DFT results

Ba<sub>2</sub>ZnAl (Imm2) (biaxially strained by -0.75% in the (100) plane) was studied in r²SCAN, where its cell volume per atom equals 32.3 Å³ per atom.

Within MACE-MPA-0 (machine-learned potential), YFeIrSi2 (I-4m2) is found to have a cell volume per atom of 15.9 Å³ per atom.

TaNbSe<sub>5</sub> (C2/m) was studied in r²SCAN, where its cell volume per atom equals 28.5 Å³ per atom.

NbMoRuPt (F-43m) was studied in PET-OMat-S (machine-learned potential), where its cell volume per atom equals 15.9 Å³ per atom.

In<sub>2</sub>AlAs<sub>3</sub> (I4/mmm) was studied in r²SCAN, where its cell volume per atom equals 21.5 Å³ per atom.

Within GGA-PBEsol, Ba2MgSeO6 (Fm-3m) is found to have a cell volume per atom of 12.5 Å³ per atom.

Ca2CdAuZn4 (Pm) was studied in r²SCAN, where its cell volume per atom equals 20.1 Å³ per atom.

Ti<sub>3</sub>NiS<sub>6</sub> (R-3) was studied in GFN1-xTB (tight binding) (remark: doubtful: it relaxed to a cell whose proportions differ from the given one's by over 8%), where its cell volume per atom equals 17.1 Å³ per atom. In experiments on it, the volume is 16.95 Å³/atom (diffraction).

Within r²SCAN, low cristobalite (SiO<sub>2</sub>) is found to have a cell volume per atom of 14.4 Å³ per atom. Experiment gives it a volume of 14.40 Å³/atom (338 K, diffraction).

NpF<sub>3</sub> (P6<sub>3</sub>/m) was studied in HSEsol, where its cell volume per atom equals 15.6 Å³ per atom.

Within HSE, BaFeS<sub>2</sub>O<sub>8</sub> (P-3m1) is found to have a cell volume per atom of 14.6 Å³ per atom.

Nb6Cr (C2/m) (+2% biaxial strain in the (010) plane) was studied in PET-MAD-S 1.6 (machine-learned potential), where its cell volume per atom equals 17.6 Å³ per atom.